Calculated properties

Formula; Symmetry; System; Method; Remark; Result; measured
CsCuS; Cmcm; +1.2% strain applied along the [010] axis; DFT-HSE06; -; computed band gap 2.69 eV; -
RbKAu2C4; I4/mmm; -; TM; -; mean electron effective mass 0.48 m_e; -
InGa4N5; R3m; -; DFT-r2SCAN; -; volume 12.2 Å³/atom; -
AuMnS2; R-3m; -; DFT-PBEsol; -; bulk modulus 109 GPa; -
SnTe; P42/mmc; -; rev-vdW-DF2; -; volume 39.6 Å³/atom; SnTe (Fm-3m): volume = 31.55 Å³/atom (diffraction)
CsGaTe2; C2; -; DFT-PBEsol; -; computed band gap 1.49 eV; -
fcc Pt; -; -; DFT-r2SCAN; -; "elastic constant C44 59.52 GPa; Poisson's ratio (Hill average) 0.410; longitudinal speed of sound in a polycrystal 4.038 km/s; transverse speed of sound in a polycrystal 1.578 km/s; elastic Debye temperature 214.3 K"; C44 = 77 GPa (fcc), Poisson's ratio = 0.39 (298 K, annealed), longitudinal speed of sound = 3.96 km/s (298 K), transverse speed of sound = 1730 m/s (293 K), Debye temperature = 240 K (low-temperature value)
Mg3Se2Te; I-4m2; -; DFT-PBEsol; -; static dielectric constant 7.6; -
enargite-type Cu3PS4; -; -1.5% equibiaxial strain in (010); r2SCAN+D3(BJ); -; volume 16.6 Å³/atom; unstrained Cu3PS4 (Pmn21): volume = 17.52 Å³/atom (diffraction)
TaNb3Mo3Al; R3; -; optB86b-vdW; -; volume 16.8 Å³/atom; -
Ba2MgAs2; Cmc21; -; DFT-PBEsol; -; hole mass (harmonic mean over directions) 0.378 m_e; -
FeRuRh10; C2/m; -; PBEsol+SOC; not the ground state; "density of states within about 0.4 eV of the Fermi level 1.267 states/eV per atom; largest spin moment on one atom 2.871 μB; largest orbital moment on one atom, in size 0.069 μB"; -
Pt3ZrS5Te3; P3m1; -; DFT (LDA); -; density of states within about 0.4 eV of the Fermi level 0.313 states/eV per atom; -
Sr2ThAg2S5; C2/m; -; DFT-PBEsol; -; "transverse speed of sound in a polycrystal 2.064 km/s; elastic Debye temperature 240.4 K"; -
SrCaHf2N4; P4mm; -; DFT-HSE06; -; volume 16.2 Å³/atom; -
Y5Ga; P4/mmm; -; DFT-r2SCAN; -; volume 30.0 Å³/atom; -
Sr2Pd2Mn2SiGe3; C2; -; HISS; -; computed band gap 0.00 eV; -
NiAu2AgIn; P3m1; -; PET-OMat-S (machine-learned potential); without LO-TO splitting; highest zone-center phonon frequency 184 cm-1; -
Mg4HgSSe4; R3m; -; DFT-PBEsol; -; mean electron effective mass 0.12 m_e; -
ScSbSeTe2; C2/m; -; r2SCAN+D3(BJ); -; "lattice constant a 20.17 Å; lattice constant b 4.045 Å; lattice constant c 7.398 Å; density 5.536 g/cm³; mean distance to the nearest neighbour 2.763 Å; β of the conventional cell 95.29 °"; -
TiAuAl; F-43m; -; PBEsol on HSE06 bands + SOC; -; electron mobility at 300 K (mean over directions) 235.8 cm²/(V s); -
ZrTiTa2Si2; P4mm; -; DFT-r2SCAN; -; volume 17.4 Å³/atom; -
wurtzite CdSe; P63mc; +2% biaxial strain in the (10-10) plane, other dimensions held; DFT (LDA); -; "energy relative to the unstrained cell 8.208 meV/atom; mean in-plane stress, positive in tension 2.288 GPa"; -
Ga2Sc3N5; C2/m; -; mBEEF; -; volume 10.7 Å³/atom; -